At the r²SCAN level, orthorhombic Na2Pd3Se4 (Fmmm, orthorhombic) shows a net spin moment of 0.0 μ_B/atom.

At the GGA-PBE level, tetragonal UPSe (P4/nmm, tetragonal) shows a net spin moment of 0.8 μ_B/atom. Experimentally, UPSe (I4/mmm) has a saturation moment per atom of 0.3433 μB (5 K, spontaneous moment from easy-axis magnetisation).

At the r²SCAN level, orthorhombic TiVBN (Cmcm, orthorhombic) shows a net spin moment of 0.0 μ_B/atom.

According to r²SCAN, tetragonal DyRhIn5 (P4/mmm, tetragonal) (remark: 4f moments left out) has a net spin moment of 0.0 μ_B/atom.

At the r2SCAN+rVV10 level, HgVO3 (P-1) shows a net spin moment of 0.0 μ_B/atom.

According to r²SCAN, hexagonal LiCN (lithium cyanide) (P63mc, hexagonal) has a net spin moment of 0.0 μ_B/atom.

According to r²SCAN, K2CrMnP2 (Pccm) has a net spin moment of 0.0 μ_B/atom.

At the r²SCAN level, monoclinic Li4Ta4S11 (C2/m, monoclinic) shows a net spin moment of 0.0 μ_B/atom.

According to r²SCAN, hexagonal CeNiAs (P-6m2, hexagonal) has a net spin moment of 0.3 μ_B/atom.

At the GGA-PBE level, rhombohedral Na2Fe3Cl8 (R3m, rhombohedral) shows a net spin moment of 0.0 μ_B/atom.

According to r2SCAN+U, tetragonal AgCr2OF5 (P4/mbm, tetragonal) has a net spin moment of 0.0 μ_B/atom.

According to r²SCAN, NaYO2 (C2/c) has a net spin moment of 0.0 μ_B/atom.

According to GGA-PBE, hexagonal YNiSb (P63mc, hexagonal) has a net spin moment of 0.0 μ_B/atom.

According to HSE, monoclinic MgMo2O7 (magnesium dimolybdate) (C2, monoclinic) has a net spin moment of 0.0 μ_B/atom.

According to r²SCAN, Li2GeS3 (Fdd2) has a net spin moment of 0.0 μ_B/atom.

According to r²SCAN, cubic Ca2ReMnH6 (Fm-3m, cubic) has a net spin moment of 0.0 μ_B/atom.

At the rev-vdW-DF2 level, tetragonal LiBiTe2 (I41/amd, tetragonal) shows a net spin moment of 0.0 μ_B/atom.

According to HSE, orthorhombic Na2ZnS2 (Ibam, orthorhombic) has a net spin moment of 0.0 μ_B/atom.

At the r²SCAN level, orthorhombic NbNiGe (Pnma, orthorhombic) shows a net spin moment of 0.0 μ_B/atom.

According to r²SCAN, monoclinic La3NiSb6 (C2/m, monoclinic) has a net spin moment of 0.0 μ_B/atom.

According to r²SCAN, CuCdPS4 (P-42c) has a net spin moment of 0.0 μ_B/atom.

At the r2SCAN+rVV10 level, monoclinic HgGa2Te4 (mercury gallium telluride) (C2/m, monoclinic) shows a net spin moment of 0.0 μ_B/atom.

At the r²SCAN level, trigonal Ba2Sn6Te9 (P-31m, trigonal) shows a net spin moment of 0.0 μ_B/atom.

At the GGA-PBE level, rhombohedral LaZnPO (R-3m, rhombohedral) shows a net spin moment of 0.0 μ_B/atom.